Simulation summary

r²SCAN predicts that hexagonal Te₂Se [No. 186] has a ΔEf of 0.05 eV atom⁻¹. r2SCAN+rVV10 gives cubic ScZr₃ intermetallic [No. 221] a crystallographic density Dx of 5.71 g cm⁻³, an energy relative to the most stable decomposition products of 81 meV per atom, a cohesive energy (E_coh) of 5.47 eV atom⁻¹ and a DOS(EF) of 1.48 per eV per atom. HSE gives monoclinic gadolinium pyrosilicate (Gd₂Si₂O₇) [No. 14] a theoretical direct gap Eg^dir of 6.43 eV. r2SCAN+DMFT at 600 K with no U on the anions gives beta-NiB₄O₇ a solar absorptance αs of a 200 nm thick film (DMFT) of 0.0 %, an α_DMFT(λ = 633 nm) of 0.0 per μm, a DMFT reflectance at 633 nm of 8 % and a PM-state gap in the DMFT optical-response calculation of 5.3 eV. r2SCAN+rVV10 predicts that BaDyCuTe3 [Cmcm] has a shear modulus μ of 22 GPa and a tensile modulus of 56 GPa. r²SCAN predicts that δ-dinickel silicide has a theoretical energy gap of 0.00 eV. As measured, it has a band gap of 0 eV (metallic, no gap). r²SCAN predicts that a (510) slab of monoclinic VW₂Mo₂ intermetallic [No. 12] has a specific surface energy of 3.24 J m⁻². r2SCAN+rVV10 gives rhombohedral calcium tin telluride Ca₃SnTe₄ [No. 166] a bulk modulus of 43 GPa. r²SCAN predicts that monoclinic Cu₂ZnSiSe₂S₂ [No. 7] has a bulk modulus of 77 GPa. r2SCAN+rVV10 predicts that RbCaIBr2 [P4mm] has a mean atomic volume of 39.4 Å³/atom. r²SCAN gives orthorhombic scandium nickel sulfide Sc₇Ni₂S₂ [No. 44] (remark: the magnetic order is undecided) a magnetic moment of 0.05 μB/atom. HSE gives rhombohedral BaSn(BO₃)₂ [No. 148] a theoretical direct gap Eg^dir of 6.00 eV. r²SCAN predicts that a (101) slab of tetragonal Li₂CoIn₈ intermetallic [No. 123] has a vacuum work function of 3.96 eV. isotropic Eliashberg theory in r2SCAN predicts that cubic Pr₁₂MgNi₆ intermetallic [No. 204] has a Tc (iso. Eliashberg, r2SCAN, incl. any SOC correction) of 1.5 K. the Bethe-Salpeter equation (on r2SCAN's bands) predicts that triclinic Sn₂Si₂O₇ [No. 2] has a lowest singlet exciton binding energy from the Bethe–Salpeter equation of 0.747 eV, a ΔEST of 173.0 meV and a splitting between the lowest singlet and the first non-dark singlet of 87 meV. Boltzmann equation in r2SCAN predicts that pyrochlore dysprosium titanate has a r2SCAN average phonon linewidth-to-frequency ratio at room temperature of 20.3 %. Eliashberg theory (on r2SCAN's linear response, with PBEsol's spin-orbit correction) predicts that rhombohedral lanthanum thorium nitride LaThN₂ [No. 166] has a λep⟨(ħω)²⟩ in r²SCAN, including any correction for spin–orbit coupling of 443 meV² and a logarithmic average phonon frequency ω_log in r2SCAN, including any spin-orbit correction of 24.9 meV. r²SCAN predicts that cubic scandium gallium nitride Sc₃GaN [No. 221] has a λep⟨(ħω)²⟩ in r²SCAN, including any correction for spin–orbit coupling of 231 meV² and a logarithmic average phonon frequency ω_log in r2SCAN, including any spin-orbit correction of 29.2 meV. HSE gives orthorhombic gadolinium scandate a theoretical direct gap Eg^dir of 6.22 eV, a theoretical Eg (with SOC) of 6.19 eV, a crystallographic density Dx of 6.65 g cm⁻³ and an energy relative to the most stable decomposition products of 8 meV per atom. Experiment gives it a density of 6.638 g/cm³ (perovskite, from unit-cell volume). r2SCAN+rVV10 predicts that tetragonal magnesium diboride (MgB₂) [No. 141] has a crystallographic density Dx of 2.73 g cm⁻³, an energy relative to the most stable decomposition products of 144 meV per atom, a cohesive energy (E_coh) of 4.85 eV atom⁻¹ and a DOS(EF) of 0.17 per eV per atom. Experimentally, MgB2 (P6/mmm) has a cohesive energy of 323.3 kcal/mol (derived from the formation enthalpy). Experimentally, MgB2 (hexagonal, P6/mmm) has a density of 2.57 g/cm³ (298 K). HSE gives tetragonal cobalt thiogallate (CoGa₂S₄) [No. 82] a phonon mean-free-path at a normalised accumulated thermal conductivity of 0.5 at room temperature (Peierls–Boltzmann equation, HSE06) of 156.2 nm, a Γ_4ph/Γ_total of heat-carrying modes (300 K, BTE, HSE06) of 6.8 % and a bulk-normalised phonon thermal conductivity κph/κph,bulk at grain size d = 50 nm and T = 300 K (HSE06) of 29.2 %. r²SCAN gives a (015) slab of orthorhombic Ni₂Pd intermetallic [No. 71] a specific surface energy of 1.89 J m⁻². r²SCAN gives rhombohedral cadmium zinc oxide Cd₄ZnO₅ (112̄3) [No. 160] a specific surface energy of 1.02 J m⁻². r²SCAN predicts that monoclinic Co₅Ga intermetallic [No. 12] has a shear modulus μ of 77 GPa and a tensile modulus of 203 GPa. r²SCAN gives trigonal Ag₃In₂ intermetallic [No. 164] a root mean square Fermi velocity of 11.74 10⁵ m/s, a plasma frequency for light polarized along a of 6.59 eV, a plasma frequency ωp along b of 6.59 eV and a plasma frequency for light polarized along c of 6.30 eV. a Pourbaix diagram (r2SCAN, with tabulated energies of ions and oxides) predicts that cubic gallium niobium nitride GaNb₃N₄ [No. 221] (pH: 7) has a Pourbaix decomposition energy at pH 7 and 1.23 V of 4.06 eV atom⁻¹, a dissolved plus gaseous atom fraction on an O- and H-free basis (pH = 7, E = 1.23 V) of 50 % and a volume of O-bearing solid corrosion products normalized to the volume of material consumed (pH 7, 1.23 V) of 1.9. r²SCAN predicts that Ti4AlBN2 [P63/mmc] has a mean atomic volume of 11.8 Å³/atom. r²SCAN predicts that alpha-LuAlB₄ has a width of the photon-energy interval showing hyperbolic behaviour of 0.07 eV, a C*ab of 4, a L* colour parameter of 74, an a* (CIE 1976 L*a*b*) of 2, a b* color value (+ yellow, − blue) of 3 and a lowest principal plasma energy of 3.22 eV. HSE gives orthorhombic copper zinc indium selenide Cu₂ZnIn₂Se₅ [No. 20] a theoretical direct gap Eg^dir of 1.02 eV, a crystallographic density Dx of 5.53 g cm⁻³ and an energy relative to the most stable decomposition products of 2 meV per atom. r²SCAN gives tetragonal Mn₆ZnGeN₂ [No. 123] a max. atomic moment of 3.21 μ_B, a Js of 0.01 T and an absolute value of the spin polarization at EF of 6 %. r2SCAN+rVV10, from the optical spectrum predicts that monoclinic Cu₃SbTe₄ [No. 12] has a free-carrier plasma frequency ωp of 4.36 eV. Kwant, on bands from HSE06 with spin-orbit coupling predicts that orthorhombic LiSi₂P₃ [No. 36] (donors: 10, acceptors: 10, bias: 0.3) (remark: for an indirect gap, without phonons) has a tunneling current density at 0.3 V reverse bias of -1 log₁₀ of A/cm².